Simulation summary

When LaRuRhAs₂ (I4̄m2, no. 119) is calculated with hybrid DFT (HSE06), the electronic density of states near the Fermi level (within about 0.2 eV) is 0.325 states/eV per atom, the Voigt–Reuss–Hill shear modulus is 52.96 GPa, the VRH-averaged elastic modulus E is 136.9 GPa, the C11 is 246.6 GPa, the C12 is 97.33 GPa and the C13 is 76.30 GPa. When TaPt₂ (Immm, no. 71) is calculated with DFT (r2SCAN), the e-ph coupling constant is 0.454 and the average distance an electron travels between collisions at 300 K is 8.684 nm. When Ti₃PtN (Pm3̄m, no. 221) is calculated with DFT-PBEsol, the ν (Hill average) is 0.300, the aggregate compressional wave velocity VP is 6.346 km/s, the polycrystalline transverse sound velocity is 3.390 km/s and the Debye temperature ΘD from the average sound velocity is 475.6 K. When BN (F4̄3m, no. 216) is calculated with PET-OMAD-S (machine-learned potential), the mean atomic volume is 5.9 Å3/atom. Experimentally, it has a volume of 5.91 Å³/atom (diffraction). When Sr₂IrH₅ (I4mm, no. 107) is calculated with DFT-PBEsol (remark: without LO-TO splitting), the top zone-centre optical mode is 1948 cm^-1. We ran DFT (r2SCAN) on GeSn₆C (P3m1, no. 156) and found that its mean atomic volume is 28.6 Å3/atom. When Sn₄PbSeTe₄ (Cm, no. 8) is calculated with DFT (r2SCAN), the ΔEf is -0.34 eV per atom. When Ta₂Nb₃WC₄ (Pm, no. 6) is calculated with PET-MAD-S 1.6 (machine-learned potential), the Voigt–Reuss–Hill shear modulus is 126.8 GPa, the VRH-averaged elastic modulus E is 323.7 GPa, the highest Γ-point phonon frequency of the simulation cell is 637.8 cm^-1, the ΔH_mix relative to TaNb₂C₂ (R3̄m) and TaW₂C₂ (R3̄m) is -5.191 meV per atom, the ν (Hill average) is 0.277 and the aggregate compressional wave velocity VP is 5.983 km/s. We ran BEEF-vdW on WCo₂B₄ (Immm, no. 71) and found that its computed bandgap is 0.00 eV. We ran GFN1-xTB (tight binding) on β-Sn (uniaxial strain ε = -1% along [001]) and found that its mean atomic volume is 22.1 Å3/atom. Experiment gives unstrained Sn (I41/amd) a volume of 27.05 Å³/atom (diffraction). When BiAsSe₃ (R3m, no. 160) is calculated with LDA (VWN), the conduction-band effective mass is 0.20 m0. When Rh3In (Pm-3m) is calculated with HISS (remark: without LO-TO splitting), the top zone-centre optical mode is 233 cm^-1. We ran PET-MAD-S 1.6+D3(BJ) (machine-learned potential) on Mg₂Cd₂SSe₃ (P3m1, no. 156) (remark: without LO-TO splitting) and found that its top zone-centre optical mode is 365 cm^-1. We ran DFT-PBEsol on VAg₃Au (Cmcm, no. 63) (remark: not the ground state; doubtful) and found that its mean atomic volume is 16.0 Å3/atom. We ran DFT-PBEsol on MgSb₄O₈ (P1̄, no. 2) and found that its polycrystalline transverse sound velocity is 2.512 km/s and its Debye temperature ΘD from the average sound velocity is 344.6 K. When InSbSSe2 (P3m1) is calculated with rVV10, the lowest zone-centre optic mode frequency (negative when imaginary) is 35.91 cm^-1. We ran hybrid DFT (HSE06) on FePtNi₁₀ (C2/m, no. 12) and found that its electronic density of states near the Fermi level (within about 0.4 eV) is 0.213 states/eV per atom, its near-EF spin polarization is -1.50 % and its largest on-site spin moment is 3.474 μB. When SnSeTe (C2/m, no. 12) is calculated with DFT-PBEsol, the ΔEf is -0.21 eV per atom. When zinc-blende BeS (F-43m) (+1.5% biaxial strain in the (110) plane) is calculated with DFT (r2SCAN), the computed bandgap is 3.53 eV. Experiment gives unstrained BeS (F-43m) a band gap of 5.5 eV. When SnSi₅N₈ (Pm, no. 6) is calculated with DFT-PBEsol, the calculated Vickers hardness (empirical relation) is 13.26 GPa, the aggregate compressional wave velocity VP is 8.786 km/s, the polycrystalline transverse sound velocity is 4.755 km/s and the Debye temperature ΘD from the average sound velocity is 703.3 K. We ran HSE06+D3 on CdPSeTe₂ (C2/m, no. 12) and found that its theoretical density is 5.400 g/cm³, its average distance from each atom to its closest neighbor is 2.420 angstrom, its unit-cell parameter a is 6.760 angstrom, its b is 12.11 angstrom, its lattice constant c is 7.251 angstrom and its lattice angle β of the conventional cell is 98.17 °. We ran hybrid DFT (HSE06) on NiAs-type NbS (uniaxial strain ε = -2% along [11̄00]) and found that its computed bandgap is 0.00 eV. We ran r2SCAN-L on D022 VNi3 (I4/mmm) (+0.8% uniaxial strain along [001]) and found that its mean atomic volume is 11.1 Å3/atom. In the lab, unstrained VNi3 (I4/mmm) shows a volume of 11.14 Å³/atom (diffraction). When Y₂HfGa₅ (I4mm, no. 107) is calculated with vdW-DF3-opt1, the electronic density of states near the Fermi level (within about 0.2 eV) is 0.488 states/eV per atom.